Computed values

With r2SCAN+rVV10, we obtain for PbCd9Be10Te20 (#82) a formation energy per atom of -0.4 eV atom⁻¹.
Calculations on Pd8AsS (#81) with HSE06 yield a formation energy per atom of -0.4 eV atom⁻¹.
Calculations on a ReFeB4(001) slab (#51) with PBEsol yield a surface energy per unit area of 2.8 J/m2.
Calculations on LiGdHg30Se8S24 (#8) with HSE06 yield a calculated electronic band gap of 0.6 eV.
With PBEsol, we obtain for K2Sc6Te9 (#189) an electron-phonon resistivity at room temperature along the direction of highest conductivity of 43.06 μΩ cm, a resistivity anisotropy ρ_max/ρ_min of 12.01, an electron-phonon resistivity at 77 K in the Ziman approximation of 10.23 μΩ cm, a phonon-limited temperature coefficient of resistivity α (300 K) of 0.359 % per K, a Drude scattering time τ at room temperature of 16.3 fs and a plasma frequency (PBEsol) of 2.20 eV.
Calculations on Zr2Ta4Al7 (#166) with r2SCAN yield a bulk modulus K of 148 GPa.
With PBEsol, we obtain for NiCu44Ge5 (#25) a volume per atom of 12 Å3/atom.
With r2SCAN+rVV10, we obtain for the (01-14) surface of PtHfS4 (P-3m1) a surface energy per unit area of 0.8 J/m2.
With r2SCAN, we obtain for Na3AuO2 (#72) a high-frequency dielectric constant ε_∞ (r2SCAN) of 4.04.
With r2SCAN, we obtain for a BiAlSiO5(010) slab (#14) an E_vac − E_VBM of 7.1 eV.
With r2SCAN+rVV10, we obtain for Dy2Se2S (#71) (remark: 4f moments left out) a magnetic moment of 0.0 μB per atom.
Calculations on GaSiAs (#31) with r2SCAN yield a formation energy per atom of -0.3 eV atom⁻¹.
With r2SCAN+rVV10, we obtain for a Cs3MgCl5(103) slab (#140) a surface energy per unit area of 0.3 J/m2.
Calculations on the (100) surface of Hf3Ir2CuInSb2 (Imm2) with r2SCAN yield a surface energy per unit area of 1.8 J/m2.
With r2SCAN+rVV10, we obtain for WOTe7Cl5 (#54) a volume per atom of 30 Å3/atom.
With r2SCAN, we obtain for Y3Ni11 (Fm-3m) a maximum atomic magnetic moment μ_max of 0.42 Bohr magnetons, a μ_0M of 0.16 T, a spin polarization ratio at the Fermi energy (absolute value) of 33 % and an energy advantage of parallel spin alignment over the best alternative arrangement of 19 meV per magnetic atom.
With r2SCAN, we obtain for Na2Ir3O8 (#12) a magnetic moment of 0.0 μB per atom.
Calculations on AlSiS3 (#148) with r2SCAN+rVV10 yield a calculated electronic band gap of 2.8 eV.
Calculations on TlMg4Te30O65 (#1) with r2SCAN yield a magnetic moment of 0.0 μB per atom.
Calculations on orthorhombic GeS (Pnma) with HSE06 yield a calculated electronic band gap of 1.1 eV. When it is measured, the band gap is 1.59 eV (single crystal, room-temperature absorption).
Calculations on the H interstitial (H_i) in MgZnTe2 (#122) with the study of a defect in HSE06 (with r2SCAN's lattice and size correction) yield a donor level below the CBM (HSE06) of 1.41 eV, an acceptor transition level of the defect above the valence band maximum (HSE06) of 1.32 eV, a deepest defect level from the nearest band edge (HSE06) of 1.32 eV and a HSE06 ΔE_form(H_i, q = +1) at the top of the valence band with the chemical potential taken from H2 gas of 0.79 eV.
Calculations on Sr5LaAlHf3Ge2O18 (#5) with r2SCAN yield a high-frequency dielectric constant of 4.07, a frequency of the lowest Γ-point optical mode of -46 1/cm and a highest Γ-point phonon frequency including LO–TO splitting of 827 1/cm.
With r2SCAN, we obtain for CrB-type VB a rigidity modulus of 247 GPa and an elastic modulus of 577 GPa.
Calculations on the (11-20) surface of Sc(SH)S (R3m) with r2SCAN yield a surface energy per unit area of 0.7 J/m2.